Computed values

Crystal & Symmetry & Case & Functional & Result & lab value \\
\hline
K5BaPd9Se12 & Fmm2, orthorhombic & - & r2SCAN & modulus of elasticity in shear 8 GPa; elastic modulus 23 GPa & - \\
Hf4Ta2TlB8Bi & Imm2, orthorhombic & - & PBEsol & cell volume per atom 13.2 Å3/atom & - \\
CuGeAsSe & R3m & - & r2SCAN & lowest E_f (antisite pair) 0.83 eV & - \\
VO2Cl & Ima2, orthorhombic & - & r2SCAN+rVV10 & formation energy from the elements -2.03 eV/atom & VO2Cl (phase not stated): formation enthalpy -183 kcal/mol (298 K) \\
CaPbAl4Si4O16 & P-3, trigonal & - & r2SCAN+rVV10 & magnetic moment 0.00 μ_B/atom & - \\
Lu6Zr13N20 & R-3m, rhombohedral & (0001) facet & r2SCAN & surface energy 0.39 J/m2 & - \\
CsCuS & Cmcm & - & HSE06 & computed Eg^dir 2.68 eV; computed band gap with SOC 2.67 eV & - \\
VIr3 & P63/mmc & - & r2SCAN & cell volume per atom 13.8 Å3/atom & VIr3 (Pm-3m): volume 13.83 Å³/atom (diffraction) \\
Na2ScIO6 & R-3, rhombohedral & - & r2SCAN & cell volume per atom 11.7 Å3/atom & - \\
SrAu5 & P6/mmm, hexagonal & - & r2SCAN & modulus of elasticity in shear 26 GPa; elastic modulus 71 GPa & - \\
PbSn2Te4 & R3m, rhombohedral & - & r2SCAN+rVV10 & formation energy from the elements -0.27 eV/atom & - \\
BiMnO(PO4) & P21/c, monoclinic & - & r2SCAN+U & computed Eg^dir 3.24 eV & - \\
LiCa5V3O9 & C2/m, monoclinic & - & HSE06 & cell volume per atom 11.8 Å3/atom & - \\
LaCdPSe & P3m1, trigonal & - & r2SCAN+rVV10 & K0 62 GPa & - \\
La2SiO4Te & Pbcm, orthorhombic & - & r2SCAN & clamped-ion permittivity ε∞ computed with the r2SCAN functional 5.53 & - \\
Ba2MgPoO6 & Fm-3m, cubic & - & r2SCAN & magnetic moment 0.00 μ_B/atom & - \\
TiTaS4 & Cc & - & rev-vdW-DF2 & magnetic moment 0.00 μ_B/atom & - \\
Th6Pd16Al7 & Fm-3m, cubic & - & r2SCAN & mass per unit volume 10.26 g cm⁻³; energy relative to competing phases 39 meV per atom; cohesive energy per atom 5.24 eV/atom; DOS at the Fermi level 0.47 per eV per atom & - \\
Zr3SiO8 & I-42m, tetragonal & - & r2SCAN & K0 228 GPa & - \\
PbPr3Mn4O12 & Pm, monoclinic & - & r2SCAN & mass per unit volume 7.41 g cm⁻³; energy relative to competing phases 6 meV per atom; DOS at the Fermi level 0.09 per eV per atom & - \\
Sc5O2N3 & Immm & - & r2SCAN & formation energy from the elements -2.66 eV/atom & - \\
AmTe & Fm-3m, cubic & - & r2SCAN+rVV10 & formation energy from the elements -1.71 eV/atom & - \\
PdPS & Pbcn & S vacancy & the study of a defect in HSE06 (with r2SCAN+rVV10's lattice and size correction) & HSE06 defect acceptor level above the VBM 1.53 eV; ΔE between deepest V_S level and nearest band edge (HSE06) 0.33 eV & - \\
KNa2Sc4Cu5Sn5 & P3m1 & - & r2SCAN+rVV10 & formation energy from the elements -0.42 eV/atom & - \\